Simulation summary

formula  space group  system  method  remark  result  lab value
(1 0 0) orthorhombic ordered Zr0.5Ti0.5O2 surface  Pmma  5.8 Å slab  r2SCAN+rVV10  -  E_vac − E_VBM 6.70 eV  -
tetragonal Cd2HgS3  I-4m2  neutral antisite sulfur on the mercury sublattice, +1% biaxial (001) strain, 30-atom supercell, elemental reference states  r2SCAN meta-GGA  doubtful: it includes the strain energy of another functional's geometry  E_f 2.42 eV  -
hexagonal ordered W0.25Mo0.75N  P-6m2  -  AM05  -  DOS within ~0.4 eV of EF 0.390 states/eV per atom  -
trigonal ordered GaTe0.25Se0.75  P3m1  neutral native gallium interstitial, 32 atoms per supercell, pure elements as reference  PET-OMAD-S+D3(BJ) (machine-learned potential)  doubtful: the cells may differ in a second way, such as a distortion that only some of them made, so their differences needn't come from the stated change  E_f 1.34 eV  -
monoclinic ordered Zn0.875Cd0.125S0.5Se0.375Te0.125  Pm  -  PET-OMAD-S (machine-learned potential)  -  average volume per atom 22.1 Å3/atom  -
InSb3Te6  -  Cl substituting for Te (site 5 of 6) in a sheet, 1 in 12  PET-MAD-S 1.6 (machine-learned potential)  -  substitutional energy -0.72 eV  -
monoclinic TiNb2Co4Al5  Pm  -  optB88-vdW  doubtful: it includes the strain energy of another functional's geometry  heat of formation -0.31 eV atom⁻¹  -
rhombohedral ordered Sr0.5Ca0.5S0.5Te0.5  R3m  neutral antisite strontium on the calcium sublattice, supercell of 28 atoms  DFT (PBE)  -  calculated widest gap in the density of states around EF 1.566 eV; calculated ε(lowest unoccupied) − ε(highest occupied) 1.566 eV  -
monoclinic ordered Bi2S1.5Se1.5  C2/m  -  SevenNet-0+D3(BJ) (machine-learned potential)  -  heat of formation -0.44 eV atom⁻¹  -
tetragonal RuCoAl2  P4/mmm  -  MACE-MPA-0 (machine-learned potential)  -  lowest optical phonon frequency at Γ (imaginary shown as negative) 165.1 cm-1  -
HfZrS4  C2/m  sheet, 3 layers  HSE06@PBE  -  conduction band minimum below the vacuum level 4.94 eV  -
SrAuSi3  I4mm  (100) surface, 6.7 Å film  r2SCAN meta-GGA  doubtful: it includes the strain energy of another functional's geometry  surface energy γ 0.82 J/m^2  -
rock-salt YN  Fm-3m  (110) surface, 8.6 Å film  PET-OMAD-S (machine-learned potential)  -  surface energy γ 2.45 J/m^2  -
SrInSn  P63/mmc  -  r2SCAN meta-GGA  -  calculated ε(lowest unoccupied) − ε(highest occupied) 0.000 eV  -
In3AlN2P2  Cmm2  Hg substituting for In (site 2 of 2), 16.7% Hg  LAK  -  DOS within ~0.4 eV of EF 0.140 states/eV per atom  -
monoclinic ordered Hf0.25Ti0.75O2  C2/m  titanium-site gallium (site 2 of 2), with 8.33% gallium  DFT (PBEsol)  -  cell parameter a 9.277 Å; b 6.030 Å; cell parameter along the c axis 4.654 Å; ⟨d⟩ from the doped site to its 6 NNs 1.990 Å; change in average atomic volume 0.124 %  -
(1 0 0) monoclinic NiCu5 surface  C2/m  4.1 Å slab  optB88-vdW  -  surface energy γ 1.55 J/m^2  -
cubic NaTl  Fd-3m  -  DFT (PBE)  -  DOS within ~0.2 eV of EF 0.417 states/eV per atom; ⟨vF⟩ 6.653 10⁵ m/s  -
hexagonal TiMo3C4  P-6m2  -  DFT (PBEsol)  -  heat of formation -0.11 eV atom⁻¹  -
(11-20) trigonal Co2Pd surface  P-3m1  6.4 Å slab  DFT (PBEsol)  -  magnetic moment 1.30 μB/atom  -
orthorhombic ordered W0.5Mo0.5S2  Pmma  -  HSE06@PBE  -  calculated E_gap 1.25 eV  W0.5Mo0.5S2 (alloy, P63/mmc): band gap 1.4 eV (photoluminescence at ambient conditions)
orthorhombic CoNiSi2  Pmm2  -  SevenNet-l3i5 (machine-learned potential)  -  average volume per atom 11.3 Å3/atom  -
(1 0 1) tetragonal AgAu surface  P4/mmm  14.1 Å slab  DFT (PBEsol)  -  surface energy γ 1.02 J/m^2  -
(11-20) hexagonal ThPd2H2 surface  P6/mmm  6.9 Å slab  DFT (PBEsol)  -  surface energy γ 1.34 J/m^2  -
(0 1 0) monoclinic CsGeBr2Cl surface  Cm  4.0 Å slab  PBE+D3(BJ)  -  calculated E_gap 3.09 eV  -
Ti3Co3SiGe2  P-6  -  r2SCAN+rVV10  -  magnetic moment 0.18 μB/atom  -
MgO  Fm-3m  (001) surface, 8.4 Å film  DFT (PBE)  -  calculated E_gap 3.70 eV  bulk MgO (rock-salt, Fm-3m): band gap 7.8 eV (approximate)
LaSO  Cmce  -  HSE06+D3(BJ)  -  calculated minimum direct band gap 3.176 eV  -
rhombohedral PbSnSe2Te  R3m  atomically thin sheet, N = 2 layers  DFT-LDA  doubtful  work function Φ 4.99 eV  -
orthorhombic Mg6As2BiSb  Fmm2  arsenic-site germanium, 1 out of 10  DFT (PBE)  -  substitutional energy 1.30 eV  -
BiSbSe2Te  R3m  sheet, 1 layer  HSE03  doubtful: the run may have ended in a false, metastable or unconverged electronic or spin state  E_vac − E_VBM 5.90 eV  -
tetragonal Ga3AsSb2  I-4m2  neutral antisite antimony on the gallium sublattice (next to 4 Sb), 30 atoms per supercell, pure elements as reference  DFT-LDA  doubtful: it includes the strain energy of another functional's geometry  E_f 1.71 eV  -